Task: estimate the DFT (PBE) result for NaCa2V3O10 [P4/mmm] (remark: doubtful: the gap is so narrow that the bands may be inverted).
Answer: electron effective mass 0.33 mₑ

Q: What does MACE-MPA-0 (machine-learned potential) give for calcite-type InBO$_{3}$ (remark: without LO-TO splitting)?
A: The highest phonon wavenumber at q = 0 (without LO–TO splitting) is 1171 cm⁻¹.

Task: estimate the PBE+U result for MgFeGeO4 [Pnma].
Answer: total magnetic moment per atom 0.00 μB per atom

Task: estimate the DFT (LDA) result for Na$_{3}$LiS$_{4}$ [No. 164] (-1.2% biaxial strain in the (0001) plane).
Answer: electron effective mass 0.53 mₑ

Q: What does AM05 give for ScYAl$_{2}$N$_{4}$ [No. 123]?
A: The reciprocal of the direction-averaged inverse hole effective mass is 0.268 mₑ.

Task: estimate the DFT (LDA) result for Y$_{2}$TaNbO$_{8}$ [No. 5].
Answer: calculated min. direct gap 3.732 eV

Task: estimate the DFT (PBE) result for Cu2InAlO4 [P-3m1].
Answer: bulk modulus B 138 GPa

Q: What does DFT (LDA) give for Li$_{2}$GeS$_{3}$ [No. 9] (+2.25% shear strain between [001] and [010]) (remark: doubtful: it includes the strain energy of another functional's geometry)?
A: The ΔE vs. the undeformed cell is 0.599 meV atom⁻¹.

Task: estimate the PBEsol+SOC result for a sheet of WMoS4 (+0.75% biaxial strain in its plane).
Answer: VBM depth below vacuum 5.72 eV

Task: estimate the PBE+D3(BJ) result for NbMo2ReS8 [P-6m2] (-2.25% biaxial strain in the (0001) plane).
Answer: total magnetic moment per atom 0.00 μB per atom

Task: estimate the DFT (PBEsol) result for RbScRu2O6 [I-42m].
Answer: ΔH$_{f}$ -1.59 eV/atom

Task: estimate the DFT (PBE) result for Nb$_{3}$CN$_{2}$ [No. 12] (+3.6% uniaxial strain along [001]).
Answer: volume per atom 11.2 Å³/atom

Task: estimate the optB88-vdW result for HfPtS$_{4}$ [No. 10] (-2% biaxial strain in the (100) plane).
Answer: calculated min. direct gap 0.887 eV

Task: estimate the MS2 result for rock-salt GaN.
Answer: isotropic Poisson ratio (VRH) 0.237, longitudinal sound velocity v$_{l}$ (polycrystalline) 7.809 km s⁻¹, polycrystalline transverse sound velocity 4.583 km s⁻¹ and Θ$_{D}$ (elastic) 719.4 K
In experiments on GaN (P63mc), the Poisson's ratio is 0.183 (298 K), the longitudinal speed of sound is 7.799 km/s (single crystal, average of measured single-crystal elastic constants), the transverse speed of sound is 4.44 km/s (from the single-crystal elastic constants) and the Debye temperature is 600 K (298 K).

Task: estimate the DFT (PBE) result for D022 HfAl$_{3}$.
Answer: mass per unit volume 6.209 g/cm^3, average nearest-neighbor distance 2.792 angstrom, a 3.948 angstrom, unit-cell parameter c 8.903 angstrom and ⟨d⟩ from the Hf site to its 12 NNs 2.914 angstrom
Experiment gives HfAl3 (I4/mmm) a = 3.893, c = 8.925 Å (D022).

Q: What does mBJ give for ScLaBiFeO6 [R3] (+1.6% biaxial strain in the (0001) plane)?
A: The total magnetic moment per atom is 0.50 μB per atom.